Computed values

formula & space group & system & method & result & measured \\
\hline
PbSc$_2$ & P6$_3$/mmc & - & HSE12+SOC & V/N 23 Å³/atom & - \\
AlIn$_3$P$_4$ & P$\bar{4}$3m & -1% [111] uniaxial strain & HSE06 & calculated minimum direct energy gap 2.039 eV & AlIn3P4 (alloy, P63mc): band gap 2.05 eV (nanostructure, 300 K, cathodoluminescence) \\